Hg1 Mg1 Sb4 in F222 by HSE → theoretical bandgap 0.47 eV
beryllium orthovanadate in R3 by r²SCAN → total magnetic moment per atom 0.00 μB per atom
Ge1 Mn3 O8 in C2/m by r²SCAN → mean free path above which phonons carry half of the heat at 300 K (Boltzmann transport, r²SCAN) 91.6 nm, 4ph scattering rate Γ_4ph normalised by the total rate for heat-carrying modes at 300 K (BTE with r2SCAN force constants) 3.1 %
I1 Nb1 Te1 (11-20) in R3m by r2SCAN+rVV10 → surface formation energy 0.44 J/m²
B1 Ca3 O3 Sb1 in P63/mmc by HSE → theoretical lowest direct bandgap 3.22 eV, theoretical band gap with SOC 2.72 eV
Ba5 Pd6 in Cmmm by r2SCAN, for the best-conducting or the mean polarisation (remark: above a zero of ε1 at 0.34 eV that is too damped to count) → energy of the lowest-lying plasmon mode for the most conducting or the mean polarization 6.13 eV
As1 Ga2 Si1 in P-4m2 by r²SCAN → theoretical bandgap 0.00 eV
Bi13 O20 in I23 by r²SCAN → lowest optical phonon frequency 39 1/cm
Ga1 Ir1 Mo1 in F-43m by r2SCAN+rVV10 → bulk modulus 221 GPa
F6 In3 Tl1 in P4/mmm by G₀W₀@r2SCAN → reduction in band dispersion at EF by G₀W₀ corrections to r²SCAN -7 %, G0W0 occupied bandwidth (r2SCAN starting point) 1.20 eV, quasiparticle residue ZF at the Fermi surface in G₀W₀ starting from r2SCAN 0.62
Ag2 Ge1 Te4 Zn1 in I-4, temperature: 300, bands: hse06, carriers: electrons, doping: 19 by strained cells' stresses (r2SCAN) → longitudinal modulus used as AMSET input 68 GPa
Os7Ga12Al12 in Pm-3 by HSE → theoretical lowest direct bandgap 0.45 eV
Ru1 Te4 W2 (010) in P-1 by r2SCAN+rVV10 → surface formation energy 0.42 J/m²
SiP in I4/m, temperature: 300, carriers: holes, doping: 19 by AMSET in r2SCAN → p-type carrier mobility at 300 K computed with AMSET 370 cm²/Vs, S (AMSET, p = 10¹⁹ cm⁻³, T = 300 K) 290 uV/K, p-type PF_max (AMSET, 300 K) 17.5 μW/(cm K²)
B2 YMg in Pm-3m by r2SCAN+rVV10 → V/N 27.5 Å3/atom; vs experimental value: volume = 27.65 Å³/atom (diffraction)
Fe1 H6 Li1 Lu1 in P63mc, temperature: 300 by Boltzmann equation in PET-MAD, on a structure that the potential relaxed and DFT didn't → relative coherence contribution to the lattice thermal conductivity at 300 K (BTE, machine-learned potential) 2.00 %, relative contribution of four-phonon processes to the scattering of heat-carrying modes at 300 K, from the Boltzmann transport equation with a machine-learned potential 7.0 %, κ-weighted median phonon MFP (MLIP, BTE, 300 K) 51.5 nm, κph(300 K) along a from Boltzmann transport with a machine-learned force field 8.02 W m-1 K-1, lattice thermal conductivity along the b axis at 300 K from the Boltzmann transport equation with a machine-learning potential 8.02 W m-1 K-1, κph ∥ c (300 K, BTE, ML potential) 8.43 W m-1 K-1